## C<sub>16</sub>H<sub>22</sub>O<sub>8</sub> (space group P-1, No. 2), at 2 GPa
rVV10 results
remark: without LO-TO splitting
highest zone-center phonon: 3098 cm⁻¹

## CaSn<sub>4</sub>Se<sub>5</sub> (space group R-3m, No. 166)
PET-OMat-S (machine-learned potential) results
remark: without LO-TO splitting
highest zone-center phonon: 208 cm⁻¹

## Al<sub>5</sub>Ga<sub>3</sub>P<sub>6</sub>Sb<sub>2</sub> (space group Cm, No. 8)
PET-OMAD-S (machine-learned potential) results
remark: without LO-TO splitting
highest zone-center phonon: 439 cm⁻¹

## ZrPt<sub>2</sub> (space group Immm, No. 71)
SevenNet-0 (machine-learned potential) results
remark: without LO-TO splitting
highest zone-center phonon: 135 cm⁻¹

## Y<sub>3</sub>Co<sub>3</sub>In (space group Cmcm, No. 63)
MACE-MPA-0 (machine-learned potential) results
remark: without LO-TO splitting
highest zone-center phonon: 231 cm⁻¹

## ReNi<sub>4</sub> (space group I4/m, No. 87)
PBEsol results
remark: without LO-TO splitting
highest zone-center phonon: 286 cm⁻¹

## K<sub>2</sub>TeCl<sub>4</sub>Br<sub>2</sub> (space group I4/mmm, No. 139)
optB88-vdW results
remark: without LO-TO splitting
highest zone-center phonon: 269 cm⁻¹

## NiCo<sub>6</sub>Ag (space group P4/mmm, No. 123)
LDA results
remark: without LO-TO splitting
highest zone-center phonon: 287 cm⁻¹

## Ca<sub>2</sub>PdH<sub>4</sub> (space group I4/mmm, No. 139)
PET-MAD-S 1.6 (machine-learned potential) results
remark: without LO-TO splitting
highest zone-center phonon: 1788 cm⁻¹

## strontium dicarbide (SrC<sub>2</sub>) (space group P-1, No. 2)
PBEsol results
remark: without LO-TO splitting
highest zone-center phonon: 1859 cm⁻¹
measured: SrC2 (I4/mmm): highest zone-centre phonon = 1850 cm⁻¹ (powder)

## Fe<sub>2</sub>NiPt (space group P4/mmm, No. 123)
SevenNet-0 (machine-learned potential) results
remark: without LO-TO splitting
highest zone-center phonon: 211 cm⁻¹

## Zn<sub>3</sub>Cd<sub>3</sub>SSe<sub>5</sub> (space group P3m1, No. 156)
PET-OMat-S (machine-learned potential) results
remark: without LO-TO splitting
highest zone-center phonon: 297 cm⁻¹

## CaOsCoC<sub>2</sub> (space group I-4m2, No. 119)
PBEsol results
remark: without LO-TO splitting
highest zone-center phonon: 591 cm⁻¹

## Au<sub>5</sub>Zn (space group P-62m, No. 189)
AM05 results
remark: without LO-TO splitting
highest zone-center phonon: 177 cm⁻¹

## LaB<sub>2</sub>C (space group R-3m, No. 166)
MACE-MPA-0 (machine-learned potential) results
remark: without LO-TO splitting
highest zone-center phonon: 1320 cm⁻¹

## Sn<sub>2</sub>N<sub>2</sub>BrI (space group Pmm2, No. 25)
r2SCAN+D3(BJ) results
remark: without LO-TO splitting
highest zone-center phonon: 761 cm⁻¹

## CsGa<sub>6</sub> (space group Pm-3m, No. 221)
LDA results
remark: without LO-TO splitting
highest zone-center phonon: 367 cm⁻¹

## Ir5Zn3 (space group Cmmm)
MACE-MPA-0 (machine-learned potential) results
remark: without LO-TO splitting
highest zone-center phonon: 191 cm⁻¹

## InAl<sub>2</sub>GaAs<sub>2</sub>Bi<sub>2</sub> (space group Cm, No. 8)
PBEsol results
remark: without LO-TO splitting
highest zone-center phonon: 312 cm⁻¹

## NiW (space group Pm-3m, No. 221)
PET-OMat-S (machine-learned potential) results
remark: without LO-TO splitting
highest zone-center phonon: 46 cm⁻¹

## YCoMn (space group Pmma)
r2SCAN results
remark: without LO-TO splitting
highest zone-center phonon: 378 cm⁻¹

## FeCo<sub>4</sub>Zn<sub>5</sub> (space group P4/mmm, No. 123)
SevenNet-l3i5 (machine-learned potential) results
remark: doubtful: it relaxed to a cell whose proportions differ from the given one's by over 8%; without LO-TO splitting
highest zone-center phonon: 298 cm⁻¹

## MgHgBe<sub>2</sub>Te<sub>4</sub> (space group R3m, No. 160)
MACE-MPA-0+D3(BJ) (machine-learned potential) results
remark: without LO-TO splitting
highest zone-center phonon: 495 cm⁻¹

## Ti<sub>3</sub>Si<sub>4</sub>C<sub>7</sub> (space group R3m, No. 160)
SevenNet-0 (machine-learned potential) results
remark: without LO-TO splitting
highest zone-center phonon: 828 cm⁻¹